Simulation summary

Within r2SCAN+rVV10, monoclinic KV2S4 [P2/m, #10] (remark: the magnetic order is undecided) is found to have a largest atomic moment of 1.43 μB, a magnetisation of 0.23 T, a size of the spin polarisation at Fermi level of 100 % and a lead of parallel spins over the best other order of 0.4 meV per magnetic atom. Within r2SCAN, orthorhombic V2SiB2 [Cmmm, #65] is found to have a net moment of 0.0 μB/atom. monoclinic RbCrCl3 [P21/c, #14] was studied in r2SCAN+rVV10, where its volume equals 26 Å³/atom. Cs2MnCl5 [P4/mmm] was studied in r2SCAN+U+rVV10, where its net moment equals 0.0 μB/atom. monoclinic NiCoFeO4 [Cm, #8] was studied in r2SCAN+U, where its volume equals 10 Å³/atom. tetragonal Bi2VO5 [I4mm, #107] was studied in r2SCAN+rVV10, where its energy above competing phases equals 81 meV/atom. LiScS2 [P2/m] was studied in r2SCAN, where its calculated band gap equals 1.6 eV. tetragonal BaMnPdAs2 [P4/nmm, #129] was studied in r2SCAN, where its density equals 6.44 g/cm³, its energy above competing phases equals 33 meV/atom, its cohesive energy equals 3.91 eV/atom and its states at Fermi level equals 0.39 per eV per atom. CuAu-I-type platinum manganese was studied in r2SCAN, where its largest atomic moment equals 4.04 μB, its magnetisation equals 0.00 T, its size of the spin polarisation at Fermi level equals 0.0 % and its lead of parallel spins over the best other order equals -185 meV per magnetic atom. When it is measured, the ordered moment is 4.3 μB (for Mn, atomically ordered). Within r2SCAN, tetragonal Cs2NiF5 [P4/mmm, #123] is found to have an energy of formation of -2.6 eV/atom. Ca2CrReO6 [R-3] was studied in r2SCAN+rVV10, where its density equals 6.18 g/cm³, its cohesive energy equals 5.96 eV/atom and its states at Fermi level equals 0.346 per eV per atom. Within r2SCAN, monoclinic Zr3Fe [C2/m, #12] is found to have a volume of 20 Å³/atom. As measured, Zr3Fe (Cmcm) has a volume of 20.09 Å³/atom (diffraction). Within r2SCAN+rVV10, CoO(OH) [P21/c] is found to have a volume of 7 Å³/atom. Measurements on CoO(OH) (P63/mmc) find a volume of 7.77 Å³/atom (diffraction). Within r2SCAN, NaMgP [Pnma] is found to have an energy of formation of -0.8 eV/atom. Within r2SCAN, ScMnBi2 [Pmma] is found to have a net moment of 1.0 μB/atom. Within r2SCAN, Co2Al3V5O20 [Cmcm] is found to have a calculated band gap of 2.0 eV. triclinic NiP3O9 [P1, #1] was studied in r2SCAN fit to orders, where its magnon bandwidth by the fit to orders equals 14 meV, its Curie-Weiss temperature by the fit to orders equals 13 K and its spin-wave stiffness by the fit to orders equals 23 meV Å². LiNbO3-type PbZnO3 was studied in r2SCAN, where its density equals 8.72 g/cm³, its energy above competing phases equals 11 meV/atom and its cohesive energy equals 3.78 eV/atom. trigonal TaAl3B5 [P-3m1, #164] was studied in PBE, where its shear modulus equals 55 GPa and its Young's modulus equals 147 GPa. MnW2Cl8 [P2/m] was studied in r2SCAN+U+rVV10, where its largest atomic moment equals 4.45 μB, its magnetisation equals 0.00 T and its lead of parallel spins over the best other order equals -30 meV per magnetic atom. Within r2SCAN+rVV10, monoclinic KCu3Te3 [C2/m, #12] is found to have an energy of formation of -0.4 eV/atom. Within r2SCAN, triclinic Na2B4O6(C2O4) [P1, #1] is found to have a density of 2.14 g/cm³, an energy above competing phases of 71 meV/atom and a cohesive energy of 6.03 eV/atom. Within HSE06, tetragonal K3AsO4 [I-42m, #121] is found to have a net moment of 0.0 μB/atom. Within r2SCAN+rVV10, monoclinic Rb2CrBr4 [P21/c, #14] is found to have a largest atomic moment of 3.54 μB, a magnetisation of 0.00 T and a lead of parallel spins over the best other order of -2 meV per magnetic atom. KOs2O6 [P4/mmm] was studied in PBE, where its density equals 7.57 g/cm³, its energy above competing phases equals 106 meV/atom and its cohesive energy equals 5.17 eV/atom. orthorhombic BaCaTc2O6 [Pmc21, #26] was studied in r2SCAN, where its density equals 6.25 g/cm³, its energy above competing phases equals 46 meV/atom and its cohesive energy equals 5.75 eV/atom. Within HSE06, orthorhombic NaSrSb [Pnma, #62] is found to have a calculated least direct gap of 1.74 eV. Within r2SCAN+U, LiNiF3 [R-3] is found to have a volume of 10 Å³/atom. Within r2SCAN+rVV10, rhombohedral Y12Ni3Zn4 [R3, #146] is found to have a volume of 25 Å³/atom. RbTe [P-62m] was studied in r2SCAN+rVV10, where its calculated least direct gap equals 1.23 eV. Re2NiRu [Cmcm] was studied in r2SCAN, where its calculated band gap equals 0.0 eV. Within HSE06, cubic Rb3NaO [Pm-3m, #221] is found to have a calculated least direct gap of 0.82 eV.